Compound	Space group	System	experimental value	Method	Remark	Result
orthorhombic CoMoTi	Ima2	(010) facet, 8.8 Å thick film	-	LDA	-	electron work function 3.42 eV
Ge-III	-	(001) facet, H-terminated 10.7 Å slab	-	r2SCAN	-	E_vac − E_CBM 3.85 eV
rhombohedral Ga₅PAs₄	R3m	Si substituting for P (Si_P), substitution level 1/4	undoped GaP0.2As0.8 (alloy, F-43m): band gap 1.65 eV (300 K, direct, electroreflectance)	PBE+D3(BJ)	-	calculated width of the largest electronic gap close to EF 0.719 eV; calculated energy of the lowest unoccupied state relative to the highest occupied state 0.000 eV
WGeSi	-	thin film exposing the (100) face, thickness ~8 Å, Ta replacing the outermost Ge atoms	-	PBEsol	-	electron work function 4.44 eV
zinc blende MgSe	F4̄3m	-	MgSe (rock salt, Fm-3m): density 4.2 g/cm³	PBE	-	a 5.992 angstrom; theoretical density 3.189 g/cm3; ⟨dNN⟩ 2.595 angstrom; mean separation ⟨d⟩ between selenium and its 4 closest neighbors 2.595 angstrom
orthorhombic InScYN₃	Imm2	-	-	PET-OMAD-S (machine-learned potential)	without LO-TO splitting	highest phonon wavenumber at q = 0 (without LO–TO splitting) 534 cm⁻¹
tetragonal GeSi₅N₈	I4̄	neutral vacant N site (Vac_N) (next to 3 Si), periodic cell with 28 atoms	-	PBE	-	calculated width of the largest electronic gap close to EF 1.148 eV; calculated energy of the lowest unoccupied state relative to the highest occupied state 0.100 eV
In2MnFeO6	P-6m2	Cl substituting for O (next to 1 Fe and 3 In), 16.7% Cl	-	PBE+U	not the ground state; doubtful	near-Fermi-level density of states (DOS, window half-width ≈ 0.4 eV) 0.187 states/eV per atom; spin polarisation of the electronic states near the Fermi level 16.95 %
tetragonal Zr₅CN₄	I4/mmm	(110) facet, 6.9 Å thick film	-	PBE	-	surface formation energy 1.38 J/m2
triclinic ZnLiPTe₃Se	P1	-	-	rev-vdW-DF2	doubtful: the cell and its end members may not have kept one structure	LiZnPTe₄–LiZnPSe₄ mixing energy (I4̄ endmembers as reference) 1.075 meV/atom
HfVO4	P21	neutral O vacancy (site 1 of 4), 24-atom cell	-	r2SCAN	-	calculated width of the largest electronic gap close to EF 1.369 eV; calculated energy of the lowest unoccupied state relative to the highest occupied state 0.378 eV
monoclinic NbOI₂	C2	-	-	optB86b-vdW	-	calculated direct band gap 0.837 eV
hcp Zn	P6₃/mmc	(0001) facet, 16.2 Å thick film	-	PBEsol	-	⟨dNN⟩ 2.635 angstrom; extent of the slab's atomic coordinates along the surface normal 13.95 angstrom; closest atom–atom distance 2.635 angstrom
orthorhombic NbYO₄	Imm2	(010) facet, 13.2 Å thick film	NbYO4 (C2/c): optical gap 4.4 eV (at an unstated temperature, from Tauc plots of transmittance, on a single crystal)	HSE06@PBE	-	calculated direct band gap 5.479 eV
hexagonal CoRh	P6̄m2	(112̄0) facet, 8.0 Å thick film	-	PET-OMat-S (machine-learned potential)	-	surface formation energy 2.36 J/m2
tetragonal CuNiTi	I4mm	-	-	SevenNet-l3i5 (machine-learned potential)	-	average volume per atom 12.9 Å³/atom